Formula  Symmetry  Functional  Volume per atom [Å3/atom]  experiment
trigonal CsKP  P3̄m1, No. 164  r2SCAN+rVV10  48  -
monoclinic C₂₀H₂₈MnNa₂O₂₆  C2/m, No. 12  r2SCAN+U+rVV10  9  -
monoclinic Tl₂Te₂O₅  P2₁/c, No. 14  r2SCAN+rVV10  18  -
RbNbO(SO4)2  Pnma  r2SCAN  15  volume = 14.99 Å³/atom (diffraction)
rhombohedral Fr₃Co₂Br₈  R3̄m, No. 166  r2SCAN+U+rVV10  37  -
Mg30TiVO32  P4/mmm  r2SCAN+U  9  -
tetragonal Cu₂NiSn  P4/mmm, No. 123  r2SCAN  13  Cu2NiSn (Fm-3m): volume = 13.26 Å³/atom (diffraction)
Ba2AgBiO6  Fm-3m  r2SCAN  15  -
tetragonal LaHfRh₂  P4/mmm, No. 123  r2SCAN  20  -
cubic Rb₂MnF₆  -  r2SCAN+U  17  volume = 16.64 Å³/atom (diffraction)
tetragonal Ba₂SnAs₂  P4/mbm, No. 127  r2SCAN+rVV10  31  -
tetragonal ScHfRh  P4/nmm, No. 129  r2SCAN  19  -
monoclinic Zr₃Co₄As₄  Pm, No. 6  r2SCAN  16  -
In6Ga5  C2/m  r2SCAN  23  -
GaSnF4  C2/m  r2SCAN  16  -
tetragonal Sr₅In₄Sn  P4/mmm, No. 123  r2SCAN  33  -